Calculated properties

Q: What does PET-OMat-S (machine-learned potential) give for zinc-blende CdTe (F-43m)?
A: The bulk modulus is 34 GPa.
In experiments on it, the bulk modulus is 42 GPa (zincblende, powder, high-pressure XRD).